r²SCAN predicts that Cu3 In2 O6 Sc1 (C2/m) has an average electron effective mass of 0.62 m0.
r²SCAN predicts that In1 La1 Se2 (R-3m) has an average electron effective mass of 1.00 m0.
LDA gives Ga2 Ge2 Sr1 (P-3m1) an electronic DOS in a window of about ±0.2 eV centered on the Fermi energy of 0.203 states/eV per atom.
HSE predicts that Rb2Pd3Se4 (Fmmm) has a ΔHf of -0.90 eV atom⁻¹.
GGA-PBEsol gives F8 In1 Pd2 (C2/m) ([010] axis strained uniaxially by -1%) a mean atomic volume of 13.8 Å³/atom.
MACE-MPA-0 (machine-learned potential) predicts that CrB-type YCo (Cmcm) has a maximum zone-centre phonon frequency ω_max of the modelled cell of 311.7 cm-1.
mBEEF predicts that C1 Si5 (I-4m2) (under 10 GPa) has an electronic DOS in a window of about ±0.2 eV centered on the Fermi energy of 0.043 states/eV per atom.
r²SCAN gives CdZn2STe2 (I-4m2) a mean atomic volume of 27.3 Å³/atom.
GGA-PBEsol predicts that Sr2AlNbO6 (I4/m) has an incompressibility of 178 GPa.
r2SCAN+D3(BJ) predicts that Ag2 Al1 Ga1 Sr1 (Imm2) has a mean atomic volume of 21.7 Å³/atom.
PET-MAD-S 1.6+D3(BJ) (machine-learned potential) predicts that cinnabar (HgS) (-0.8% isotropic strain within the (11-20) plane) has a mean atomic volume of 23.7 Å³/atom. Measurements on unstrained HgS (P3221) find a volume of 23.55 Å³/atom (diffraction).
mTASK predicts that MgCd3Hg2Te6 (P3m1) (+2.4% uniaxial strain along [1-100]) has a computed smallest direct gap of 0.753 eV.
revTPSS gives Mg1 Sc1 Ti1 (P3m1) a ΔHf of 0.10 eV atom⁻¹.
r2SCAN+rVV10 predicts that Ge1 Si2 Ti2 V1 (Cmmm) has a mean atomic volume of 14.2 Å³/atom.
HSE gives CuYTe2 (R3m) a mean atomic volume of 34.9 Å³/atom.
r2SCAN0 predicts that I1 K1 O6 Pt1 (P312) (+0.75% isotropic strain within the (11-20) plane) has a computed smallest direct gap of 4.899 eV.
HSE gives Si6 Ti2 W1 (C222) (remark: doubtful: it includes the strain energy of another functional's geometry) a ΔHf of -0.52 eV atom⁻¹.
r²SCAN gives Cr1 Ni8 V1 (P4/m) (+2.4% equibiaxial strain in (001), other strain components zero) (remark: without LO-TO splitting) a highest phonon wavenumber at q = 0 (without LO–TO splitting) of 253 cm-1.
HSE gives Li5 Na1 Po2 Te1 (Imm2) a computed bandgap of 2.80 eV.
r²SCAN gives Ag2 Hg1 Si1 Te4 (I-42m) an elastic constant C44 of 20.16 GPa, a maximum zone-centre phonon frequency ω_max of the modelled cell of 343.6 cm-1, a Poisson's ratio (Voigt–Reuss–Hill average) of 0.353, a longitudinal wave speed cL in a polycrystal of 3.188 km s⁻¹, a polycrystalline transverse sound velocity of 1.518 km s⁻¹ and a Debye characteristic temperature from elastic data of 160.9 K.
r²SCAN gives Mo1 P4 Ta1 W2 (P3m1) a lattice constant a of 3.253 Å, a c-axis lattice parameter of 12.88 Å, a ρ of 10.81 g/cm3 and an avg. NN distance rNN of 2.466 Å.
DD-PBE0 gives Na3In2GaO6 (P-31m) (-1% uniaxial strain along [0001]) a computed bandgap of 4.92 eV.
PET-OMat-S (machine-learned potential) predicts that Al1 Na1 Te2 (C2) (remark: without LO-TO splitting) has a highest phonon wavenumber at q = 0 (without LO–TO splitting) of 349 cm-1.
GGA-PBEsol predicts that Y2CoPtB (P4/mmm) has a mean atomic volume of 17.9 Å³/atom.
AM05 gives La4 O4 Se3 (Amm2) (-1.6% isotropic strain within the (010) plane) an E_strain of 5.168 meV atom⁻¹ and a mean in-plane stress (negative in compression) of -2.455 GPa.
LDA gives Bi2 O6 Sr1 (P-31m) a ΔHf of -1.62 eV atom⁻¹.
r²SCAN gives Mg6 S1 Se2 Te3 (Pm) (-2.4% isotropic strain within the (100) plane) a total (electronic + ionic) dielectric constant of 7.0.
MACE-MPA-0 (machine-learned potential) predicts that CsK2Tl3I6 (Cm) has a polycrystalline transverse sound velocity of 1.050 km s⁻¹ and a Debye characteristic temperature from elastic data of 95.63 K.
r2SCANh+SOC gives In2SnI4 (C2/m) (at 0.5 GPa) a computed bandgap of 1.49 eV.
r2SCAN+D3(BJ) gives Bi2 S2 Sb2 Se1 Te3 (Cm) a ΔHf of -0.26 eV atom⁻¹.
PET-MAD-S 1.6 (machine-learned potential) gives Ag2 Al1 Zn3 (R-3m) (remark: without LO-TO splitting) a highest phonon wavenumber at q = 0 (without LO–TO splitting) of 407 cm-1.
r²SCAN gives La1 Li1 S1 Te1 (R-3m) a mean atomic volume of 27.9 Å³/atom.